DFT results

* WCo2Al [P4/mmm]: DFT-PBEsol mass density 11.44 g/cm³, average nearest-neighbor distance ⟨dNN⟩ 2.475 angstrom, a-axis length 2.700 angstrom, lattice parameter c 6.548 angstrom, average of the 12 shortest interatomic distances from the W site 2.633 angstrom
* cassiterite (tin dioxide): DFT-PBEsol a-axis length 4.771 angstrom, lattice parameter c 3.213 angstrom, mass density 6.844 g/cm³, average nearest-neighbor distance ⟨dNN⟩ 2.066 angstrom, smallest first-neighbour distance of oxygen 2.066 angstrom, longest O bond length in the first coordination shell 2.071 angstrom; vs experimental value: a = 4.737, c = 3.186 Å (tetragonal), density = 6.85 g/cm³ (tetragonal, 298 K)
* δ-Al3Ni2: DFT-PBEsol (remark: without LO-TO splitting) ω_max(Γ) 380 cm-1
* ruthenium (Ru), at 9 GPa: DFT-PBEsol DOS within ~0.2 eV of EF 0.737 states/eV per atom, average Fermi velocity 7.229 10⁵ m/s, Hill-averaged shear modulus GH 232.3 GPa, modulus of elasticity (Hill average) 582.4 GPa, elastic modulus C11 695.5 GPa, elastic modulus C12 242.5 GPa; vs experimental value: Ru (P63/mmc) at ambient pressure: shear modulus = 190.9 GPa (single crystal, 295 K), Young's modulus = 411.88 GPa; Ru (hcp, P63/mmc) at ambient pressure: C12 = 187.8 GPa (single crystal, 298 K); Ru (hexagonal, P63/mmc) at ambient pressure: C11 = 563 GPa (single crystal, 298 K)
* Ta3VC4 [Cmmm]: DFT-PBEsol bulk modulus K 333 GPa
* TiSiC2 [P-4m2], -3% biaxial strain in the (110) plane: DFT-PBEsol volume 11 Å3/atom
* D022 titanium trialuminide [I4/mmm]: SevenNet-l3i5 (machine-learned potential) min. optical phonon freq. at Γ (imag. as negative) 170.3 cm-1
* VNbC [P3m1]: AM05 DOS within ~0.2 eV of EF 0.575 states/eV per atom, average Fermi velocity 2.384 10⁵ m/s
* antifluorite rubidium selenide, +1.5% biaxial strain in the (001) plane: DFT (LDA) strain energy per atom 1.765 meV per atom, mean in-plane normal stress in the tension-positive convention 0.469 GPa
* rock-salt AgCl [Fm-3m]: DFT (LDA) calculated VBM–CBM gap 0.6 eV; vs experimental value: band gap = 3.2 eV (298 K)
* LuBr2 [Fm-3m]: PET-OMat-S (machine-learned potential) (remark: without LO-TO splitting) ω_max(Γ) 137 cm-1
* rhombohedral Bi [R-3m], at 2 GPa: DFT-PBEsol elastic modulus C44 20.85 GPa, Hill-averaged Poisson ratio 0.332, isotropic aggregate VP 2.700 km s⁻¹, isotropic aggregate VS 1.355 km s⁻¹, Debye temperature (elastic) 141.2 K; vs experimental value: Bi (R-3m) at ambient pressure: C44 = 11.3 GPa (single crystal, 300 K), Poisson's ratio = 0.33 (293 K, isotropic solid), longitudinal speed of sound = 2.18 km/s (bulk (plate) velocity), transverse speed of sound = 1.1 km/s (293 K, isotropic solid), Debye temperature = 120 K (compiled low-temperature limit)
* AuIn2 [Fm-3m], +3% biaxial strain in the (111) plane: DFT (r2SCAN) volume 25 Å3/atom; vs experimental value: unstrained AuIn2 (Fm-3m): volume = 22.91 Å³/atom (diffraction)
* RhPt [P4/mmm]: r2SCAN+rVV10 volume 14 Å3/atom
* copper indium telluride (CuInTe2) [I-42d]: DFT-PBEsol a-axis length 6.182 angstrom, lattice parameter c 12.39 angstrom, mass density 6.079 g/cm³, average nearest-neighbor distance ⟨dNN⟩ 2.620 angstrom, mean interatomic distance between indium and its 4 nearest neighbouring atoms 2.817 angstrom; vs experimental value: a = 6.161 Å (chalcopyrite), density = 6.1 g/cm³ (chalcopyrite)
* K3AuO [Pm-3m], at 4.5 GPa: DFT-PBEsol min. optical phonon freq. at Γ (imag. as negative) 48.51 cm-1